First-principles data

| Compound | Space group | Case | Theory | Result | expt. |
|---|---|---|---|---|---|
| Mo₃Ta | Imma | (010) facet | DFT (r2SCAN) | surface energy γ 3.0 J m⁻² | - |
| BeTe | F4̄3m | temperature: 300 | hybrid DFT (HSE06) | lattice thermal conductivity along the most conductive direction at 300 K from the Boltzmann transport equation with HSE06 87.28 W/m-K; directionally averaged lattice thermal conductivity κ_L of the isotopically pure crystal at 300 K from the HSE06 phonon BTE 190.38 W/m-K; four-phonon scattering fraction for heat-carrying phonons at 300 K (BTE, HSE06) 10.3 %; phonon mean free path at 50% cumulative lattice thermal conductivity at 300 K (BTE, HSE06) 186.4 nm; 300 K lattice thermal conductivity (LTC) along a from the Peierls–Boltzmann equation using HSE06 87.28 W/m-K; b-axis lattice thermal conductivity at 300 K (HSE06, phonon BTE) 87.28 W/m-K | - |
| AuO₄ScSr₂ | Imma | - | DFT (r2SCAN) | crystal density 5.97 g/cm^3; energy above the convex hull of competing phases 51 meV per atom; cohesive energy (E_coh) 5.53 eV atom⁻¹ | - |
| NiO₃₆Sr₁₈Ti₈ | Fmmm | - | DFT (r2SCAN) | G-modulus 82 GPa; Young's modulus (Y) 205 GPa | - |
| M-NbO₄Y | - | - | HSEsol | atomic volume 12 Å^3/atom | volume = 12.22 Å³/atom (diffraction) |
| CaCuO₂ | Cmcm | - | r2SCAN+U+rVV10 | theoretical Kane energy at the minimum direct band gap 0.00 eV; theoretical optical absorption edge minus bandgap 0.10 eV | - |
| Ni₂PrSi₂ | I4/mmm | - | DFT (r2SCAN) | G-modulus 74 GPa; Young's modulus (Y) 186 GPa | - |
| BiCd2SbI4 | R3m | temperature: 600, bands: hse06, carriers: electrons, doping: 19 | perturbation theory (r2SCAN) | AMSET input high-frequency relative permittivity 7.3 | - |
| Na6ZnO4 | P63mc | - | hybrid DFT (HSE06) | theoretical minimum direct band gap 3.18 eV | - |
| Mn5Sc2S8 | I-4m2 | - | DFT (r2SCAN) | incompressibility 42 GPa | - |
| n = 2 Ruddlesden–Popper O₇Sr₃Ti₂ | - | - | DFT (r2SCAN) | net magnetic moment μ 0.0 μB per atom | - |
| CrB-type YCo | Cmcm | - | DFT (r2SCAN) | G-modulus 31 GPa; Young's modulus (Y) 80 GPa | - |
| S₆Sb₃Y | Pmn2₁ | - | HSEsol | atomic volume 23 Å^3/atom | - |
| As2S3 | C2/c | - | r2SCAN+rVV10 | ΔH_f -0.2 eV atom⁻¹ | As2S3 (α, orpiment, P21/c): formation enthalpy = -85.8 kJ/mol (298.15 K) |
| HgPd₂ | P3̄m1 | - | optB86b-vdW | ΔH_f 0.0 eV atom⁻¹ | - |
| Cl₂Cr | Pnnm | - | DFT (r2SCAN) | atomic volume 23 Å^3/atom | volume = 23.00 Å³/atom (diffraction) |
| Ga₂N₄SnZn | Pc | - | hybrid DFT (HSE06) | theoretical electronic band gap 2.2 eV | - |
| Cs2NaS | P63/mmc | spin-orbit: if heavy | DFT (r2SCAN) | ρ_el-ph (T = 300 K, lowest-resistivity direction) 9.45 micro-ohm cm; resistivity anisotropy ρ_max/ρ_min 16.08; electrical resistivity due to phonon scattering at 77 K in the Ziman approximation, using r2SCAN with any correction for spin-orbit interaction 2.77 micro-ohm cm; phonon-limited TCR at 300 K (r2SCAN, including any SOC correction) 0.347 % per K; r2SCAN Drude scattering time τ of electrons at 300 K, including any SOC correction 85.8 fs; Drude plasma frequency from r2SCAN, SOC-corrected where applicable 2.04 eV | - |
| MgTe₂Tl₂ | R3̄m | - | hybrid DFT (HSE06) | theoretical electronic band gap 0.0 eV | - |
| Ag₄Sn | I4/m | - | r2SCAN+rVV10 | ΔH_f 0.0 eV atom⁻¹ | - |
| Ge₂Te₃ | P3̄1m | spin-orbit: if heavy | Eliashberg theory (on r2SCAN's linear response, with PBEsol's spin-orbit correction) | ξ_0 (clean limit, r2SCAN + any SOC correction) 197 nm; r2SCAN λ⟨ω²⟩ with spin-orbit correction where applied 80 meV² | - |
| CaPb₃Te₄ | Pm3̄m | - | DFT (r2SCAN) | ion-clamped dielectric constant 17.98 | - |
| Ba₂HfLa₂N₂O₁₀Ti₃ | P1 | - | DFT (r2SCAN) | theoretical minimum direct band gap 2.18 eV | - |
| As₆CTm₈ | Fm3̄m | - | DFT (r2SCAN) | crystal density 8.42 g/cm^3; energy above the convex hull of competing phases 55 meV per atom; density of states at the Fermi level 0.27 per eV per atom | - |
| K₂NaS₃SbSe | Cm | - | r2SCAN+rVV10 | G-modulus 10 GPa; Young's modulus (Y) 26 GPa | - |
| low-temperature tetragonal (LTT) Nd₂NiO₄ | - | - | hybrid DFT (HSE06) | highest Γ-point phonon frequency without LO–TO splitting (HSE06) 709 cm⁻¹; Raman scattering efficiency of the strongest peak above 50 cm⁻¹ (HSE06) 90.6 10⁻⁹ per cm and steradian; HSE06-calculated total Raman efficiency S_tot for shifts above 50 cm⁻¹ without LO lines 387.5 10⁻⁹ per cm and steradian; area of the most intense Raman band as a percentage of the total spectral area (HSE06) 23 % | - |
| PaFe4P12 | Im-3 | - | DFT (r2SCAN) | crystal density 5.88 g/cm^3; energy above the convex hull of competing phases -17 meV per atom; cohesive energy (E_coh) 4.42 eV atom⁻¹ | - |
| Au₃Pt | P6₃/mmc | - | DFT (r2SCAN) | atomic volume 17 Å^3/atom | - |
| Ho₄In₂O₉ | Cmc2₁ | wavelength: 213, thickness: 1200, diameter: 40, bias: 3, gap: HSE06, bands: semilocal | a photodiode's simulation (drift-diffusion, with HSE06's gap and AMSET on r2SCAN's bands) | bandwidth (BW) as a photodiode 10.85 GHz; photodiode quantum efficiency (QE) at 213 nm 100 %; bandwidth-efficiency product (BEP) 10.85 GHz; photocurrent density at saturation 1405.3 A/cm² | - |
| As₂O₆Pb | P3̄1m | - | hybrid DFT (HSE06) | theoretical minimum direct band gap 4.24 eV | - |
| Nb₂SiV₃ | P6₃/mmc | - | phonons alone in r2SCAN, at 300 K | electronic mean free path ℓ at T = 300 K 2.4 nm | - |
| F₁₂Fe₂KLi₂Rb₃ | R3m | - | r2SCAN, Reuss's bound at 300 K | bulk modulus (Reuss bound) at 300 K calculated with r²SCAN 38.7 GPa | - |